[DFT (PBE)] ordered Hf₀.₅Zr₀.₅O₂ in P2₁, #4, (001) slab, 10.6 Å film: IP = 4.56 eV
[DFT-LDA] Al₂BN₃ in Cmc2₁, #36, (100) slab, 4.5 Å film: IP = 4.83 eV
[HSE06@PBE] ordered MoSe₀.₅S₁.₅, freestanding sheet: IP = 5.83 eV
[DFT (PBE)] GaAl₂As₃ in I-4m2, #119, (100) slab, 4.0 Å film: IP = 5.47 eV
[DFT (PBE)] CrCdSTe in P3m1, #156, (11-20) slab, 7.6 Å film: IP = 4.60 eV
[DFT (PBEsol)] wurtzite aluminum nitride, (10-10) slab, 10.8 Å film: IP = 5.72 eV [lab value: AlN (P63mc): ionisation energy = 9.5 eV (air-exposed epitaxial film, unchanged after sputter and anneal, synchrotron ARUPS)]
[HSE06 hybrid DFT] H4FeMnO4 in P2/m, sheet, 1 layer (remark: not the ground state): IP = 2.80 eV
[DFT (PBE)] ruthenium ditelluride in Pa-3, #205, (001) slab, 6.5 Å film: IP = 4.76 eV
[HSE06@PBE] Ga₅AlP₆ in Cm, #8, (010) slab, 17.3 Å film: IP = 5.82 eV
[DFT (PBEsol)] CdInAlO₄ in R3m, #160, (11-20) slab, 6.6 Å film: IP = 6.14 eV
[DFT (PBE)] cubic indium nitride, (110) slab, 7.0 Å film: IP = 5.14 eV
[PBE+D3] ordered Sn₀.₅Ge₀.₅O₂ in I4₁md, #109, (110) slab, 7.0 Å film: IP = 8.09 eV
[PW91] Ba₂AgSb in Fm-3m, #225, (110) slab, 11.6 Å film: IP = 2.83 eV
[DFT (PBE)] ordered Cd₀.₈Zn₀.₂Te in Imm2, #44, (100) slab, 4.6 Å film: IP = 5.41 eV
[DFT (PBE)] Mg₂AsI in R3m, #160, (11-20) slab, 6.7 Å film: IP = 4.91 eV
[DFT-LDA] WSeTe in R3m, sheet, 2 layers (remark: doubtful): IP = 5.56 eV
[DFT-LDA] ordered Sn₂.₅Ge₀.₅C₂ in R3m, #160, (11-20) slab, 7.5 Å film: IP = 4.70 eV
[r2SCAN meta-GGA] 2H-tungsten ditelluride, freestanding sheet, 2 layers: IP = 4.75 eV
[DFT (PBEsol)] Hf2ZrS3Se3, sheet: IP = 5.75 eV
[HSE06@PBE] ordered GeSe₀.₅Te₀.₅ in P2₁/m, #11, freestanding sheet, 1 layer: IP = 4.38 eV
[DFT (PBEsol)] SnSi₂Ge₃ in Imm2, #44, (010) slab, 12.0 Å film, hydrogen-capped: IP = 4.12 eV
[DFT (PBE)] ordered In₀.₅Ga₀.₅S, freestanding sheet: IP = 6.33 eV
[DFT (PBEsol)] WS2, sheet: IP = 5.74 eV
[DFT (PBEsol)] ordered Zr₀.₅Ti₀.₅O₂ in P2₁/m, #11, (010) slab, 7.2 Å film: IP = 7.07 eV
[DFT (PBEsol)] ordered MoS₀.₅Se₁.₅ in Pmn2₁, #31, freestanding sheet, 1 layer (remark: doubtful): IP = 5.69 eV
[DFT (PBEsol)] ordered Cs₀.₅Na₀.₅F in R-3m, #166, (11-20) slab, 5.7 Å film: IP = 4.75 eV
[r²SCAN+D3(BJ)] Sn₂GeSe₆ in P-31m, #162, freestanding sheet, 2 layers: IP = 6.16 eV
[PBE+D3(BJ)] thallium(I) oxide in R-3m, #166, freestanding sheet, 4 layers: IP = 4.59 eV
[PBE+D3(BJ)] ε-gallium selenide, freestanding sheet, 1 layer: IP = 5.83 eV [lab value: GaSe (P-6m2): ionisation energy = 5.4 eV (ultraviolet photoemission in ultrahigh vacuum)]
[DFT (PBEsol)] ordered Mg₀.₅Zn₀.₅O in P3m1, #156, (11-20) slab, 9.8 Å film: IP = 5.76 eV
[PBE+U] ordered Mg₀.₅Zn₀.₅Se, (11-20) surface slab, about 8 Å thick: IP = 6.07 eV
[LAK] Pb2SeS, sheet (remark: doubtful): IP = 6.93 eV